{"compound": "MoMnBr6", "space_group": "R-3, No. 148", "method": "r2SCAN+U+rVV10", "atomic volume [Å3/atom]": 26.6}
{"compound": "perovskite YTiO3", "space_group": "Pnma", "method": "HSE06+D3", "atomic volume [Å3/atom]": 11.2, "measured": "volume 11.55 Å³/atom (293 K, diffraction)"}
{"compound": "LiNaTe", "space_group": "Pnma, No. 62", "method": "DFT (r2SCAN)", "shear modulus μ [GPa]": 17, "Young's modulus of elasticity [GPa]": 42}
{"compound": "Eu2HBr4", "space_group": "R-3m, No. 166", "method": "DFT (r2SCAN)", "magnetic moment per atom [μB per atom]": 2.00}
{"compound": "CrCsI3", "space_group": "C2/c, No. 15", "method": "r2SCAN+rVV10", "atomic volume [Å3/atom]": 38.8}
{"compound": "AgRbO2", "space_group": "Pmmm, No. 47", "method": "r2SCAN+rVV10", "atomic volume [Å3/atom]": 16.8}
{"compound": "SbBr4Cl", "space_group": "P-1, No. 2", "system": "gap: HSE06, wavelength: 589, thickness: 500", "method": "r2SCAN+D4 with independent particles and HSE06's gap, at long wavelengths", "independent-particle refractive index in the long-wavelength limit": 2.17, "long-wavelength birefringence in the independent-particle approximation": 0.252}
{"compound": "K8Sb3", "space_group": "P-3m1, No. 164", "method": "DFT (r2SCAN)", "magnetic moment per atom [μB per atom]": 0.09}
{"compound": "MoThCa2O6", "space_group": "P21, No. 4", "method": "r2SCAN+U", "calculated band gap Eg [eV]": 1.60}
{"compound": "LaBC5", "space_group": "I-4m2, No. 119", "method": "DFT (r2SCAN)", "formation energy per atom [eV atom⁻¹]": 0.85}
{"compound": "HgF2", "space_group": "P-3m1, No. 164", "method": "hybrid DFT (HSE06)", "calculated Eg (direct) [eV]": 2.82}
{"compound": "CrNaCs2I6", "space_group": "P-3m1, No. 164", "method": "DFT (r2SCAN)", "largest local moment [μ_B]": 3.12, "magnetization [T]": 0.00, "energy by which FM order is favored over the best competing order [meV per magnetic atom]": -3}
{"compound": "UOCl4", "space_group": "I4/m, No. 87", "method": "r2SCAN+rVV10", "formation energy per atom [eV atom⁻¹]": -2.11}
{"compound": "CeK3F7", "space_group": "Pmn21, No. 31", "method": "r2SCAN+U", "atomic volume [Å3/atom]": 17.6}
{"compound": "ordered AgTe0.5S1.5", "space_group": "P-1, No. 2", "method": "r2SCAN+rVV10", "magnetic moment per atom [μB per atom]": 0.00}
{"compound": "VMgSrN3", "space_group": "C2/c, No. 15", "method": "DFT (r2SCAN)", "calculated band gap Eg [eV]": 0.58}
{"compound": "AlBO3", "space_group": "C2/c, No. 15", "system": "gap: HSE06", "method": "the Bethe-Salpeter equation (on r2SCAN's bands)", "S1 exciton binding energy (BSE) [eV]": 0.666, "energy of the first bright exciton relative to the lowest singlet exciton [meV]": 0.000, "energy of the first non-dark singlet exciton relative to the lowest singlet [meV]": 0.000, "total oscillator strength of the lowest bright exciton [per nm³]": 1.83, "f_osc (first bright exciton, optimal polarization) [per nm³]": 5.5}
{"compound": "Co3Ni3Pt2", "space_group": "R-3m", "method": "DFT-PBE", "largest local moment [μ_B]": 1.87, "magnetization [T]": 0.99, "unsigned degree of spin polarisation at EF [%]": 67, "energy by which FM order is favored over the best competing order [meV per magnetic atom]": 76}
{"compound": "Co2Rb3O5", "space_group": "C2/m, No. 12", "system": "transition: Néel", "method": "r2SCAN+U fit to orders", "Curie–Weiss temperature ΘCW from exchange parameters fitted to magnetic orderings [K]": -1318, "width of the magnon spectrum from mapping the energies of magnetic orders onto a spin model [meV]": 136, "magnon velocity from energy mapping [km/s]": 48.4}
{"compound": "Cu3CaSi4O12", "space_group": "Im-3, No. 204", "method": "DFT (r2SCAN)", "atomic volume [Å3/atom]": 8.3}
{"compound": "HfGeTe", "space_group": "P4/nmm, No. 129", "method": "DFT-PBE", "formation energy per atom [eV atom⁻¹]": -0.66}
{"compound": "Ir4NiGd", "space_group": "P-6m2, No. 187", "method": "DFT (r2SCAN)", "theoretical density [g/cc]": 16.47, "energy of cohesion [eV atom⁻¹]": 6.58, "electronic density of states at the Fermi level N(EF) [per eV per atom]": 0.76}
{"compound": "Mg2Ba", "space_group": "P63/mmc, No. 194", "method": "DFT (r2SCAN)", "magnetic moment per atom [μB per atom]": 0.00}
{"compound": "NaBa11Nd6Zn36", "space_group": "Imm2", "method": "DFT (r2SCAN)", "theoretical density [g/cc]": 5.90, "decomposition energy (negative if stable) [meV/atom]": 22, "electronic density of states at the Fermi level N(EF) [per eV per atom]": 0.71}